First-principles data

compound, symmetry, case, method, result, experiment
La6Ga11TaO28 (11-2) surface, C2, -, r2SCAN meta-GGA, γ_surf 1.2 J/m^2, -
Zr3Co2In3, P-62m, -, r2SCAN meta-GGA, volume 19 Å3/atom, -
Li4Mo3O8, C2, -, r2SCAN+U, modulus of rigidity 29 GPa; modulus of elasticity 78 GPa, -
Dy2(CN2)3, C2/m, -, rev-vdW-DF2, density ρ 5.31 g/cm³; energy above the lowest-energy combination of other phases -175 meV atom⁻¹, -
MgNi3Si2, Imm2, -, DFT (PBEsol), density ρ 5.54 g/cm³; energy above the lowest-energy combination of other phases 27 meV atom⁻¹; D(EF) 0.28 per eV per atom, -
LiGaS2, Pna21, temperature: 300, HSE06 hybrid DFT, BTE-predicted c-direction phonon thermal conductivity κph at 300 K in HSE06 13.53 W m⁻¹ K⁻¹, "thermal conductivity = 10.06 W/(m K) (along c, 296.6 K, laser flash)"
Zr4BN2, Cmcm, -, r2SCAN meta-GGA, "r2SCAN electron-phonon resistivity at 300 K in the lowest-resistivity direction, including any SOC correction 37.46 uOhm cm", -
NpIn3, Pm-3m, -, r2SCAN meta-GGA, volume 25 Å3/atom, -